Task: estimate the MACE-MPA-0 (machine-learned potential) result for rhombohedral FeNi₂TeO₆ (R3).
Answer: C44 54.18 GPa, Poisson's ratio (Hill) 0.340, longitudinal wave velocity of the polycrystalline aggregate 6.753 km/s, vt (polycrystal) 3.325 km/s and Debye temperature from elastic wave velocities 497.7 K

Task: estimate the PET-OMat-S (machine-learned potential) result for Fe4Co5Ni (P4/mmm) (-3% uniaxial strain along [100]).
Answer: volume 11.3 Å^3/atom

Task: estimate the rigid-ion Morse (force field) result for orthorhombic TiSiO₄ (titanium orthosilicate) (Pnc2) (remark: doubtful: it relaxed to a cell whose proportions differ from the given one's by over 8%).
Answer: B0 174 GPa

Task: estimate the DFT-r2SCAN result for tetragonal ordered HfSn₀.₅Si₀.₅O₄ (I4̄m2) (+1.2% uniaxial deformation along [110]).
Answer: volume 12.0 Å^3/atom

Task: estimate the HSE06@PBE result for 3R-moly disulfide (R3m) (2 GPa).
Answer: computed band gap Eg 1.09 eV

Task: estimate the DFT-PBEsol result for tetragonal Sr₂HfPbO₆ (strontium hafnium lead oxide) (I4/m) (remark: doubtful).
Answer: hole effective mass mh* harmonically averaged over directions 1.490 m_0

Q: What does Stillinger-Weber (force field) give for CdHgS2 (R3m) (-0.5% uniaxial strain along [11-20])?
A: The E(ε) − E(0) is 0.165 meV atom⁻¹ and the uniaxial stress (tension positive) is -0.425 GPa.

Q: What does GLLB-SC give for matlockite (PbFCl) (P4/nmm) (2 GPa)?
A: The electron effective mass is 0.46 m_0.

Q: What does DFT-PBEsol give for monoclinic MnNiP₂S₆ (C2) (remark: doubtful: the gap is so narrow that the bands may be inverted)?
A: The hole effective mass mh* harmonically averaged over directions is 0.700 m_0.

Task: estimate the DFT-PBE result for Sn2AlTaO6 (P4/mmm).
Answer: min. optical phonon freq. at Γ (imag. as negative) -144.9 cm^-1

Task: estimate the PET-MAD-S 1.6 (machine-learned potential) result for rock-salt hafnium(IV) carbide (Fm3̄m) (shear strain of +3.38% between the [001] and [110] directions).
Answer: min. optical phonon freq. at Γ (imag. as negative) 406.1 cm^-1

Q: What does PBE+D3(BJ) give for monoclinic VSnSe₄ (vanadium tin selenide) (P2/m) (using the VSnS₄ cell parameters)?
A: The mean NN distance is 2.489 Å and the average Se-site bond length (3 nearest neighbors) is 2.557 Å.

Task: estimate the PET-OMat-S (machine-learned potential) result for rhombohedral germanium(II) telluride.
Answer: VRH shear modulus G 19.47 GPa, E_Hill 47.84 GPa, C11 71.55 GPa, C12 20.02 GPa, C13 18.90 GPa and C33 29.77 GPa
Experimentally, it has a shear modulus of 23.4 GPa (ultrasonic pulse-echo time of flight) and a Young's modulus of 50.9 GPa (resonant ultrasound spectroscopy at room temperature).

Q: What does DFT-r2SCAN give for rock-salt titanium(III) nitride (Fm3̄m)?
A: The electronic density of states near the Fermi level (within about 0.2 eV) is 0.405 states/eV per atom and the mean Fermi velocity ⟨vF⟩ is 7.415 10⁵ m/s.

Task: estimate the DFT-PBE result for hexagonal vanadium diboride (-0.8% uniaxial deformation along [11̄00]).
Answer: mean lateral strain ε_lat 0.147 %

Q: What does DFT-PBEsol give for Ni3Sn-type Ti₃In (remark: doubtful)?
A: The electronic density of states near the Fermi level (within about 0.2 eV) is 0.852 states/eV per atom.

Task: estimate the DFT-PBEsol result for rhombohedral ordered LiCl₀.₇₅Br₀.₂₅ (R3̄m) (8 GPa).
Answer: computed band gap Eg 5.35 eV

Task: estimate the PET-OMAD-S (machine-learned potential) result for tetragonal Ta₃W₂C₅ (tantalum tungsten carbide) (I4/mmm) (remark: without LO-TO splitting).
Answer: top zone-centre optical mode 705 cm^-1

Task: estimate the PBE+D3(BJ) result for monoclinic ordered Cd₀.₆Hg₀.₄S₀.₄Te₀.₆ (Cm).
Answer: volume 31.1 Å^3/atom

Task: estimate the DFT-PBE result for K3IBr2 (P-3m1).
Answer: B0 12 GPa

Q: What does PBE+D3(BJ) give for tetragonal Ti₂CS₂ (I4/mmm) (2 GPa) (remark: doubtful)?
A: The electronic density of states near the Fermi level (within about 0.2 eV) is 0.268 states/eV per atom.

Q: What does DFT-PBE give for CaCu5-type LaCo₅ (P6/mmm) (+2% (0001) biaxial strain)?
A: The lattice parameter along the a axis is 5.137 Å, the unit-cell edge length c is 3.875 Å, the mass per unit volume is 8.132 g cm⁻³, the mean NN distance is 2.527 Å, the minimum first-shell distance around Co is 2.440 Å and the longest Co bond length in the first coordination shell is 2.568 Å.
In the lab, unstrained LaCo5 (CaCu5 type, P6/mmm) shows a density of 7.983 g/cm³ (X-ray density). In the lab, unstrained LaCo5 (P6/mmm) shows a = 5.109, c = 3.97 Å (diffraction).

Q: What does PBE+U give for orthorhombic CsSc₂CrF₁₀ (cesium scandium chromium fluoride) (Pmma)?
A: The computed gap between occupied and unoccupied bands at the sampled k-points (may overestimate the band gap, reported as 0 below 0.1 eV) is 3.46 eV.

Q: What does HSE06@PBE give for LuInGa2O6 (P-3m1) (-3% biaxial strain in the (0001) plane, other dimensions held)?
A: The computed minimum direct energy gap is 4.559 eV.